DFT results

Task: estimate the DFT-PBEsol result for the (11-20) B2NP surface (space group R3m, #160) (8.7 Å film).
Answer: electron affinity (EA) 4.70 eV

Q: What does DFT-PBEsol give for vacancy-ordered double perovskite cesium hexachlorostannate (space group Fm-3m, #225)?
A: The volume is 30.8 Å³ per atom.
As measured, it has a volume of 30.78 Å³/atom (diffraction).